Calculated properties

[DFT-r2SCAN] (11-20) hexagonal cadmium selenide surface, 4.3 Å thick film: mean distance to the nearest neighbour = 2.582 Å, distance between the film's outermost nuclei = 2.581 Å, shortest distance between two atoms = 2.582 Å
[DFT-PBEsol] PdSn4 (Ccce): formation energy = -0.30 eV per atom [expt.: formation enthalpy = -135 kJ/mol]
[DFT-PBE] tantalum vanadium hydride TaVH (Cm): density of states within about 0.2 eV of the Fermi level = 0.618 states/eV per atom, mean Fermi velocity = 4.485 10⁵ m/s
[DFT-PBE] ordered Sn0.25Si0.75O2 (C2/m), N_O (next to 3 Si), 12.5% N substitution: calculated widest gap near the Fermi level = 1.370 eV, calculated gap between filled and empty levels = 0.792 eV
[PBE+rVV10L] ordered WS1.5Se0.5 (P3m1), V_W× (next to 3 S and 3 Se), relative to the pure elements, supercell of 24 atoms (remark: doubtful: it includes the strain energy of another functional's geometry): formation energy = 5.14 eV
[PBE+D3(BJ)] GaAlP2 (R3m), (11-20) surface, 5.8 Å film: ionization potential = 5.59 eV
[DFT-PBEsol] C15 HfW2 (Fd-3m): density of states within about 0.4 eV of the Fermi level = 0.447 states/eV per atom
[PET-MAD-S 1.6 (machine-learned potential)] zirconium vanadium silicide ZrVSi (P4/nmm), v_Si×, relative to the pure elements, supercell of 24 atoms: formation energy = 3.80 eV
[DFT (LDA)] tantalum carbide, (11-20)-oriented slab, thickness of about 11 Å, with substitution of the outermost C by Ge: density of states within about 0.2 eV of the Fermi level = 0.760 states/eV per atom
[PBE+D3(BJ)] CsRbSnBr6 (F-43m), (110) surface, 15.7 Å film: electron affinity = 4.93 eV
[HSE06@PBE] MoSeTe (R3m), free-standing 2D crystal, 3-layer stack (remark: doubtful: the step to a band edge, which was taken from another method's bands, may not hold here): calculated smallest direct gap = 0.837 eV
[r2SCAN+D3(BJ)-ATM] (10-10) hexagonal rhenium diboride surface (P63/mmc), 5.0 Å thick film (remark: doubtful: it includes the strain energy of another functional's geometry): surface energy = 3.43 J/m²
[DFT-PBEsol] (11-20) α-lithium aluminate surface, 7.1 Å thick film: ionization potential = 5.73 eV
[DFT-PBEsol] Al3GaP3As (Amm2): energy of mixing from Ga4P3As and Al4P3As in the Amm2 structure = -1.406 meV/atom
[DFT-PBEsol] (110) CsCl-type ScAg surface, 14.4 Å thick film: mean distance to the nearest neighbour = 2.852 Å, distance between the film's outermost nuclei = 12.01 Å, shortest distance between two atoms = 2.809 Å
[DFT-r2SCAN] SiO2 (C2221): volume = 14.9 Å³ per atom [expt.: volume = 15.08 Å³/atom (diffraction)]